First-principles data

orthorhombic CrNiB₂ in No. 38
functional: r2SCAN
volume: 8.1 Å³ per atom

tetragonal YBiO₂Br₂ in No. 99
functional: r2SCAN
volume: 21.4 Å³ per atom

hexagonal ZrBeB in No. 194
functional: r2SCAN
volume: 11.7 Å³ per atom

hexagonal LiZnSb
functional: r²SCAN+rVV10
volume: 19.9 Å³ per atom

orthorhombic Cu₉P in No. 65
functional: r2SCAN
volume: 11.6 Å³ per atom

tetragonal NaPd₃TeCl in No. 139
functional: r²SCAN+rVV10
volume: 21.4 Å³ per atom

InHS2 in Pmn21
functional: r2SCAN
volume: 18.4 Å³ per atom

monoclinic Sr₂BiTaO₆ in No. 14
functional: HSE06
volume: 14.6 Å³ per atom

rhombohedral Li₂PdAg₂ in No. 166
functional: r2SCAN
volume: 15.4 Å³ per atom

tetragonal LaOCl in No. 129
functional: optB86b-vdW
volume: 19.3 Å³ per atom
measured: volume = 19.46 Å³/atom (diffraction)

tetragonal Ti₂Cu in No. 139
functional: r2SCAN
volume: 15.2 Å³ per atom

HfCoSn in P-62m
functional: r2SCAN
volume: 17.2 Å³ per atom